Computed values

IrPtRh2 (I4/mmm)
functional: GGA-PBEsol
electronic density of states near the Fermi level (within about 0.2 eV): 1.159 states/eV per atom
Fermi-surface average of vF: 4.550 10⁵ m/s
Hill shear modulus: 175.8 GPa
VRH Young's modulus: 445.5 GPa
C11: 500.2 GPa
C12: 233.7 GPa

HgMgS5Zn3 (R3m)
functional: SG4
CBM effective mass: 0.16 m0

As2Ga4NSb (I-42m), at 1.5 gigapascals
functional: GGA-PBEsol
remark: without LO-TO splitting
highest phonon wavenumber at q = 0 (without LO–TO splitting): 538 cm^-1

Al2AuNb (P4/mmm)
functional: HSE
θD^el: 385.4 K

HfSn2SSe5 (P3m1)
functional: HSEsol
calculated band gap Eg: 0.95 eV

PbS2Sn (Pm)
functional: mBEEF
remark: doubtful: it includes the strain energy of another functional's geometry
formation energy from the elements: -0.45 eV per atom

CoF6Pt (R-3), (10-10) in-plane biaxial strain of -0.8%
functional: SevenNet-l3i5 (machine-learned potential)
mean atomic volume: 13.1 Å^3/atom
measured: unstrained CoF6Pt (R-3): volume 12.46 Å³/atom (diffraction)

Mg3VRh4 (P4/mmm)
functional: GGA-PBEsol
bulk resistivity at room temperature: 9.9 μΩ-cm

Pb3CdSe3Te (R3m)
functional: MACE-MPA-0 (machine-learned potential)
Hill shear modulus: 15.22 GPa
VRH Young's modulus: 41.03 GPa
C11: 61.20 GPa
C12: 38.90 GPa
C13: 35.33 GPa
C33: 64.21 GPa

Co3LaPd2 (Cmmm), -3% [010] uniaxial strain, lateral dimensions fixed
functional: r²SCAN+rVV10
magnetic moment per atom: 0.84 μB per atom

arsenopyrite-type RuSbTe
functional: PBEsol+DMFT
maximum dynamically screened moment of a d shell in the paramagnetic state: 0.025 μB
instantaneous d-shell moment (maximum over sites): 1.386 μB

BrI3Mg2 (Pm), under uniaxial strain of +3% in the [010] direction
functional: DD-r²SCANH
calculated band gap Eg: 5.70 eV

FrAgF5 (C2/m), +2% biaxial strain in the (010) plane, other dimensions held
functional: GGA-PBEsol
remark: without LO-TO splitting
highest phonon wavenumber at q = 0 (without LO–TO splitting): 593 cm^-1

B3NP2 (Imm2), under uniaxial strain of +1.5% in the [010] direction
functional: GFN1-xTB (tight binding)
mean atomic volume: 9.8 Å^3/atom

GaAl3N2P2 (Pm)
functional: DFT-LDA
formation energy from the elements: -0.85 eV per atom

HfI2Se2 (C2/m)
functional: r²SCAN+D3(BJ)
average distance from I to its 2 nearest neighbors: 2.983 angstrom

Al3BP4 (R3m)
functional: r²SCAN
remark: without LO-TO splitting
highest phonon wavenumber at q = 0 (without LO–TO splitting): 710 cm^-1

AcInF6 (R-3m), at 8 GPa
functional: r²SCAN0
calculated Eg (direct): 8.961 eV

PbSi4C (Imm2)
functional: HSE
remark: without LO-TO splitting
highest phonon wavenumber at q = 0 (without LO–TO splitting): 664 cm^-1

Ag2InLu (I4/mmm)
functional: LDA+U
mean atomic volume: 18.9 Å^3/atom

Ga4Se7S (P1)
functional: PET-OMAD-S (machine-learned potential)
aggregate shear-wave velocity VS: 1.914 km/s
θD^el: 218.5 K

NbZnPt2 (P4/mmm)
functional: BLYP
remark: doubtful: it includes the strain energy of another functional's geometry
formation energy referenced to the P4/mmm phases of NbPt and ZnPt: 231.5 meV per atom

S2Se2TiV (P-3m1)
functional: rVV10
formation energy from the elements: -1.04 eV per atom

NbO10Sb2Ta (Amm2)
functional: r²SCAN+D3(BJ)
hole effective mass (harmonic mean over directions): 4.623 m0